Computed values

We ran HISS on Cd₃In₃P₃SeS₂ (space group Cm) and found that its polycrystalline longitudinal sound velocity is 4.643 km/s, its speed of sound (shear waves, polycrystal) is 2.414 km/s and its elastic-constant Debye temperature TD is 272.7 K.
When SrCaLa₄In₂N₂ (space group I4/mmm) (+3.6% [110] uniaxial strain) is calculated with PBEsol, the minimum optical phonon frequency ω_min at the Γ point (imaginary modes negative) is -66.13 cm^-1.
When Ga₃BP₄ (space group R3m) is calculated with PBEsol (remark: without LO-TO splitting), the ω_max(Γ) is 717 cm^-1.
We ran r2SCAN+D3(BJ) on YAlO₃ perovskite (+2.4% [100] uniaxial strain, lateral dimensions fixed) and found that its strain energy Es is 5.605 meV per atom and its tension-positive uniaxial stress is 7.282 GPa.
When KLi₆BiO₆ (space group R3̄m) is calculated with PET-OMAD-S (machine-learned potential), the average volume per atom is 10.6 Å^3/atom. Measurements on it find a volume of 10.65 Å³/atom (293 K, diffraction).
We ran PBEsol on MgZnRh2N2 (space group P4/mmm) and found that its density of states within about 0.2 eV of the Fermi energy is 0.640 states/eV per atom, its Voigt–Reuss–Hill shear modulus is 66.70 GPa, its Hill Young's modulus EH is 177.3 GPa, its C11 is 206.5 GPa, its C12 is 93.30 GPa and its C13 is 129.4 GPa.
We ran PBEsol on Sc₃GaAl₂N₆ (space group P3̄m1) and found that its C13 is 99.22 GPa, its C33 is 480.9 GPa, its C44 is 117.2 GPa, its Poisson's ratio (Voigt–Reuss–Hill average) is 0.248, its polycrystalline longitudinal sound velocity is 9.312 km/s and its speed of sound (shear waves, polycrystal) is 5.393 km/s.
When ScGaZnO₄ (space group R3m) (ε_biax = +1.5% in the (0001) plane) is calculated with LDA (VWN), the calculated band-gap energy is 2.45 eV.
We ran HSE06 on RhCu₂Ga (space group P4/mmm) and found that its density of states within about 0.2 eV of the Fermi energy is 0.165 states/eV per atom, its ⟨vF⟩ is 8.601 10⁵ m/s, its Voigt–Reuss–Hill shear modulus is 74.15 GPa, its Hill Young's modulus EH is 193.8 GPa, its C11 is 234.9 GPa and its C12 is 165.4 GPa.
We ran r2SCAN on Ag₃TaS₃Se (space group R3m) and found that its average volume per atom is 28.6 Å^3/atom.
When In₃AlAs₃Sb (space group Pmm2) is calculated with HSE06, the calculated Eg (direct) is 0.517 eV.
When Mg2Os2P (space group P4/mbm) is calculated with PBEsol, the density of states within about 0.2 eV of the Fermi energy is 0.256 states/eV per atom, the Voigt–Reuss–Hill shear modulus is 62.05 GPa, the Hill Young's modulus EH is 164.5 GPa, the C11 is 305.4 GPa, the C12 is 234.6 GPa and the C13 is 58.40 GPa.
We ran r2SCAN+D3(BJ) on Nb₂MoS₆ (space group Cm) and found that its average volume per atom is 18.8 Å^3/atom.
When Pb₆GeSn₅ (space group P3m1) is calculated with PET-MAD-S 1.6 (machine-learned potential), the formation energy per atom is 0.16 eV per atom.
When VInSbF₆ (space group P3) (ε_biax = +1% in the (0001) plane) is calculated with rVV10, the net magnetization is 0.33 μB/atom.
When CrB-type YSi (-3% [010] uniaxial strain) is calculated with CHGNet 0.3.0 (machine-learned potential), the average volume per atom is 21.6 Å^3/atom.
When CsKAg₂ZrS₄ (space group P2) is calculated with PET-OMat-S (machine-learned potential), the average volume per atom is 29.2 Å^3/atom.
When GeSi₅C₆ (space group P3m1) (same cell size and shape as SnSi₅C₆) is calculated with ωB97X, the calculated Eg (direct) is 9.182 eV.
We ran r2SCAN on Sc₂PSe (space group P4/mmm) and found that its D_calc is 4.246 g/cm³, its avg. NN distance rNN is 2.690 angstrom, its unit-cell parameter a is 3.811 angstrom, its c-axis length is 5.381 angstrom and its mean distance d_avg of the 6 nearest atoms from the P site is 2.693 angstrom.
When WCu₃Al₄ (space group Cmmm) is calculated with r2SCAN, the density of states within about 0.2 eV of the Fermi energy is 0.307 states/eV per atom.
We ran r2SCAN+SOC on KRh₂P₂ (space group I4/mmm) and found that its formation energy per atom is -0.85 eV per atom.
We ran PBEsol on MgBe₃S₂Te₂ (space group Amm2) and found that its mh* (harmonic average over directions) is 0.419 m₀, its Voigt–Reuss–Hill shear modulus is 31.36 GPa, its Hill Young's modulus EH is 80.06 GPa, its Poisson's ratio (Voigt–Reuss–Hill average) is 0.276 and its polycrystalline longitudinal sound velocity is 5.128 km/s.
We ran r2SCAN on BaGeF₆ (space group R3̄m) (remark: without LO-TO splitting) and found that its ω_max(Γ) is 627 cm^-1.
When In₄GaAs₄Sb (space group I4̄m2) ((001) biaxial strain, ε∥ = +1.5%, ε⊥ = 0) is calculated with PBE0, the calculated band-gap energy is 0.43 eV.